DFT results

r2SCAN meta-GGA run on orthorhombic CaIn2S4 [Imma, #74] finished: volume = 24.2 Å³ per atom [observed: CaIn2S4 (Fd-3m): volume = 22.33 Å³/atom (diffraction)]
r2SCAN meta-GGA run on orthorhombic PuGa4 [Imma, #74] finished: volume = 18.9 Å³ per atom
r2SCAN meta-GGA run on V2Sb [Pmmn], no spin finished: volume = 16.4 Å³ per atom
optB88-vdW run on rhombohedral InGe6Te8 [R-3, #148] finished: volume = 30.8 Å³ per atom
HSE06+D3 run on HgZnS2 [R3m] finished: volume = 21.9 Å³ per atom
r2SCAN meta-GGA run on cubic Hf [Fm-3m, #225], NSP calculation finished: volume = 22.3 Å³ per atom [observed: Hf (P63/mmc): volume = 22.38 Å³/atom (diffraction)]
HSE06 hybrid DFT run on orthorhombic SrV2O6 [Pnma, #62] finished: volume = 12.6 Å³ per atom [observed: volume = 12.49 Å³/atom (diffraction)]
r2SCAN+rVV10 run on trigonal Tl2S [P-3m1, #164] finished: volume = 30.0 Å³ per atom [observed: volume = 28.71 Å³/atom (diffraction)]